compound  symmetry  case  method  remark  result  expt.
tetragonal W7Nb  P4/mmm, No. 123  external pressure of 16 GPa  r2SCAN+SOC  -  N(E) within ~0.2 eV of E_F 0.334 states/eV per atom  -
tetragonal Ga3NbAl4  I4/mmm, No. 139  -  r²SCAN  -  N(E) within ~0.2 eV of E_F 0.312 states/eV per atom  -
Mg3Y4Fe2  P2/m  -  HSE06  doubtful: it relaxed to a cell whose proportions differ from the given one's by over 8%  calculated band gap E_g 0.00 eV  -
MgZn3Hg2S2Se4  Cm  -  PET-OMat-S+D3(BJ) (machine-learned potential)  -  formation energy -0.63 eV per atom  -
triclinic CdZnZr4S  P-1, No. 2  -  MACE-MPA-0 (machine-learned potential)  -  lowest zone-centre optic mode frequency (negative when imaginary) 38.75 1/cm  -
monoclinic NiMnSrGe2  C2, No. 5  -  r²SCAN  -  N(E) within ~0.4 eV of E_F 0.519 states/eV per atom; spin polarization around the Fermi energy -5.32 %; maximum atom-resolved spin moment 3.960 μ_B; energy relative to the I-4m2 ordering 20.10 meV atom⁻¹  -
monoclinic La8Sb3As2S3  C2/m, No. 12  uniaxial strain ε = +1% along [001]  HSE06  -  calculated band gap E_g 0.00 eV  -
orthorhombic CrIrLu2O8  Cmmm, No. 65  -  PBEsol  -  volume per atom 11.9 Å3/atom  -
B2 PdCu  Pm-3m  -  sX-LDA  -  volume per atom 13.1 Å3/atom  volume 13.34 Å³/atom (diffraction)
orthorhombic Li2Pt3Ti  Cmmm, No. 65  -  BEEF-vdW  -  N(E) within ~0.2 eV of E_F 0.319 states/eV per atom  -
c-boron nitride  -  (111) in-plane biaxial strain of +1%  LDA  -  volume per atom 5.9 Å3/atom  unstrained BN (F-43m): volume 5.91 Å³/atom (diffraction)
rhombohedral SrB2PtO6  R-3, No. 148  -3.6% biaxial strain in (0001), no Poisson relaxation  PBEsol  doubtful: two programs disagree under PBEsol  strain energy 36.25 meV atom⁻¹  -
cubic Sn3Mg  Pm-3m, No. 221  -  PBEsol  doubtful  average Fermi velocity 8.247 10⁵ m/s  -
NiCo3Al4  P4/mmm  -  vdW-DF3-opt1  -  volume per atom 11.4 Å3/atom  -
CuNi2In  I-4m2  -  SevenNet-l3i5 (machine-learned potential)  -  formation energy -0.04 eV per atom  -
β′-MoO3  P21/c  at 3 GPa  PBEsol  doubtful  CBM effective mass 0.59 m_e  -